DFT results

crystal	symmetry	case	method	remark	result	measured
Ag2ZnSiSe4	P1	-	WC	-	electron effective mass 0.08 m₀	-
InYSc2N4	Pmm2	-	PET-OMAD-S (machine-learned potential)	-	bulk modulus B0 147 GPa	-
monoclinic HfO2	P21/c	+3% biaxial strain in the (100) plane	HSE06@PBE	-	theoretical bandgap 5.71 eV	unstrained HfO2 (monoclinic, P21/c): band gap 6.0 eV (approximate)
PdCd3	Pm-3m	-	PBE	-	bulk modulus B0 81 GPa	-
In4P3As	Amm2	-	PBE	-	directionally averaged hole effective mass (harmonic mean) 0.108 m₀	-
SrCrGeO5	C2/c	-	PBE+U	-	largest local magnetic moment (spin contribution) 2.400 μ_B	-
TaWC2	Pmm2	+2% biaxial strain in the (001) plane	RPBE	-	DOS within ~0.2 eV of EF 0.636 states/eV per atom; mean Fermi speed 3.622 10⁵ m/s	-
CoNi2Fe3	P3m1	-	vdW-DF-C09	-	total magnetic moment per atom 1.77 μ_B/atom	-
Co2FeSi	Fm-3m	-	r²SCAN	-	total magnetic moment per atom 1.50 μ_B/atom	saturation moment per atom 1.477 μB (L2_1, 10.2 K)
InAg7O4	C2/m	-	SevenNet-l3i5 (machine-learned potential)	doubtful: it relaxed to a cell whose proportions differ from the given one's by over 8%	frequency of the lowest Γ-point optical mode (negative values denote imaginary frequencies) -34.03 1/cm	-
NbWCN	Pmm2	+2.25% shear strain between [010] and [001]	r²SCAN	-	DOS within ~0.2 eV of EF 0.103 states/eV per atom; strain energy Es 3.787 meV/atom; shearing stress (τ) 4.897 GPa	-
2H-GaAs	-	-	PBE	-	θD from the mean sound velocity 318.7 K; directionally averaged hole effective mass (harmonic mean) 0.090 m₀	GaAs (cubic, F-43m): Debye temperature 344 K; GaAs (zinc blende, F-43m): hole mass 0.5 m_e
Mn2CoNi	Pmmm	+1.5% biaxial strain in the (100) plane	WC	-	total magnetic moment per atom 0.19 μ_B/atom	-
CoPt3Si8	Pmmm	-	RPBE	-	DOS within ~0.4 eV of EF 0.183 states/eV per atom	-
As2Os2O7	Fd-3m	-	SevenNet-0 (machine-learned potential)	without LO-TO splitting	highest phonon wavenumber at q = 0 (without LO–TO splitting) 669 1/cm	-
LuNi2B2C	I4/mmm	+0.75% uniaxial strain along [110]	PBEsol	-	unit-cell edge length a 3.443 angstrom; lattice parameter c 10.44 angstrom; density ρ 8.750 g/cm3; mean nearest-neighbor separation 1.834 angstrom; shortest center-to-vertex distance in the Lu coordination polyhedron 2.425 angstrom; distance from Lu to its farthest first-shell neighbor 2.444 angstrom	unstrained LuNi2B2C (I4/mmm): a = 3.464, c = 10.631 Å (diffraction)
ordered Sn0.25Si0.75O2	P3m1	-	MACE-MPA-0 (machine-learned potential)	without LO-TO splitting	highest phonon wavenumber at q = 0 (without LO–TO splitting) 1193 1/cm	-
ordered HfS0.5Se1.5	-	ultrathin sheet	PBE	-	mean nearest-neighbor separation 2.617 angstrom; separation of the outermost nuclei along the surface normal 3.300 angstrom; unit-cell edge length a 3.744 angstrom; mean bond length between the Hf site and its 6 nearest neighbours 2.656 angstrom	-
Be3NBi	Pmmm	-	PET-OMat-S (machine-learned potential)	without LO-TO splitting	highest phonon wavenumber at q = 0 (without LO–TO splitting) 845 1/cm	-
gahnite (ZnAl2O4)	-	-1.5% biaxial strain in the (001) plane	GLLB-SC	-	electron effective mass 0.39 m₀	-
orthorhombic ZnSiN2	Pna21	-	PBEsol	-	V/N 10.3 Å^3/atom	-
Ba2TiSnO6	Pmm2	-0.75% biaxial strain in the (001) plane	PBE	-	unit-cell edge length a 4.067 angstrom; b-axis length 8.079 angstrom; lattice parameter c 4.208 angstrom; density ρ 6.451 g/cm3; mean nearest-neighbor separation 2.141 angstrom; shortest center-to-vertex distance in the Ti coordination polyhedron 1.816 angstrom	-
MnSeO4	Cmcm	spins ferromagnetic	r²SCAN	-	total magnetic moment per atom 0.83 μ_B/atom	-
MoTe2	-	ultrathin sheet	LDA	-	valence band maximum below the vacuum level 5.09 eV	-
RuCoAl2	I4/mmm	-	PET-OMat-S (machine-learned potential)	-	V/N 12.7 Å^3/atom	-
TiMoCo6	P-6m2	-	r²SCAN	-	DOS within ~0.2 eV of EF 0.790 states/eV per atom	-
Al3P2As	P3m1	-	r²SCAN	-	bulk modulus B0 85 GPa	-
Sn2NBr	-	ultrathin sheet	PW91	-	CBM depth below vacuum 4.79 eV	-
ordered Cd0.8Zn0.2Te	R3m	-	PBEsol	-	directionally averaged hole effective mass (harmonic mean) 0.147 m₀; Hill-averaged shear modulus GH 15.87 GPa; Hill-averaged Young's modulus 42.48 GPa; stiffness matrix element C11 67.77 GPa; stiffness matrix element C12 32.46 GPa	-
ordered Al1.5Ga0.5BN3	P1	on the lattice of Al3InB2N6	PBEsol	-	theoretical lowest direct band-gap energy E_dir 3.936 eV	-
ordered PbZr0.5Ti0.5O3	P4mm	-1% biaxial strain in the (100) plane	PET-MAD-S 1.6+D3(BJ) (machine-learned potential)	-	strain energy Es 1.762 meV/atom; half-trace of the in-plane stress tensor (compression negative) -2.206 GPa	-
orthorhombic MoGe2	-	+1.2% uniaxial strain along [100]	PBE	-	DOS within ~0.4 eV of EF 0.150 states/eV per atom	-